With r2SCAN meta-GGA, we obtain for NiPdAu2Sn8 (space group I4/mmm) (remark: without LO-TO splitting) an ω_max(Γ) of 155 cm^-1.
Calculations on LiZn2InO4 (space group I-42m) with HSE06 hybrid DFT (remark: without LO-TO splitting) yield an ω_max(Γ) of 601 cm^-1.
Calculations on AgCuPS4 (space group I-4) (-1.5% equibiaxial strain in (001)) with r2SCAN meta-GGA (remark: without LO-TO splitting) yield an ω_max(Γ) of 531 cm^-1.
With PET-OMAD-S+D3(BJ) (machine-learned potential), we obtain for BaO (space group P63/mmc) (remark: without LO-TO splitting) an ω_max(Γ) of 278 cm^-1. Experimentally, BaO (Fm-3m) has a highest zone-centre phonon of 146 cm⁻¹ (infrared TO mode).
With MACE-MPA-0 (machine-learned potential), we obtain for CN2Zn (space group I-42d) (2 GPa) (remark: without LO-TO splitting) an ω_max(Γ) of 2125 cm^-1.
With r2SCAN meta-GGA, we obtain for Na3PSe4 (space group Pmn21) (remark: without LO-TO splitting) an ω_max(Γ) of 443 cm^-1.
With DFT (PBEsol), we obtain for AsInLi (space group P-3m1) (remark: doubtful: two programs disagree under PBEsol; without LO-TO splitting) an ω_max(Γ) of 336 cm^-1.
With DFT-LDA, we obtain for Au2Nb (space group P6/mmm) (12 GPa) (remark: without LO-TO splitting) an ω_max(Γ) of 214 cm^-1.
With HSEsol, we obtain for BiGa2Ir4Nb4Sb (space group I-4) (remark: without LO-TO splitting) an ω_max(Γ) of 267 cm^-1.
With DFT (PBEsol), we obtain for MgS6Ta2 (space group Imm2) (remark: without LO-TO splitting) an ω_max(Γ) of 471 cm^-1.
Calculations on C8PbSi7 (space group F-43m) with GFN1-xTB (tight binding) (remark: without LO-TO splitting) yield an ω_max(Γ) of 740 cm^-1.
Calculations on AuCsF6 (space group R-3m) with PET-MAD-S 1.6 (machine-learned potential) (remark: without LO-TO splitting) yield an ω_max(Γ) of 615 cm^-1. In the lab, AuCsF6 (R-3) shows a highest zone-centre phonon of 640 cm⁻¹ (powder, infrared absorption).